First-principles data

HSE06 gives LiAlSe2 in I-42d a V/N of 23 Å³/atom. PBE predicts that Y2MnB2C2 in Ibam has a V/N of 14 Å³/atom. HSE06 gives Co5Ti6 in Immm a V/N of 13 Å³/atom. r2SCAN-L predicts that VCo2Pt intermetallic in P4/mmm (remark: doubtful) has a V/N of 12 Å³/atom. PBEsol0 predicts that nickel(II) pyrovanadate in C2/c (remark: not the ground state) has a V/N of 13 Å³/atom. Experimentally, Ni2V2O7 (P21/c) has a volume of 11.33 Å³/atom (diffraction). r2SCAN predicts that uranium iridium antimonide (UIrSb) in F-43m has a V/N of 24 Å³/atom. PBEsol predicts that CaCu4SbAs in Cmmm (at 12 GPa) has a V/N of 15 Å³/atom. HSE06 predicts that Ag6Ge2O7 in P2_1 (+2% uniaxial strain along [001]) has a V/N of 15 Å³/atom. In the lab, unstrained Ag6Ge2O7 (P21) shows a volume of 14.50 Å³/atom (diffraction). rev-vdW-DF2 predicts that arsenious sulfide in P-1 (+1.5% uniaxial strain along [010]) has a V/N of 24 Å³/atom. Experiment gives unstrained As2S3 (P-1) a volume of 24.42 Å³/atom (diffraction). r2SCAN gives C14 TaCo2 in P63/mmc (+1% biaxial strain in the (0001) plane) a V/N of 13 Å³/atom. Experimentally, unstrained TaCo2 (Fd-3m) has a volume of 12.59 Å³/atom (diffraction). PBEsol gives wurtzstannite copper zinc tin selenide a V/N of 23 Å³/atom. Experiment gives Cu2ZnSnSe4 (I-42m) a volume of 22.93 Å³/atom (diffraction). PBEsol gives In4SnSb2Se in Ama2 a V/N of 34 Å³/atom.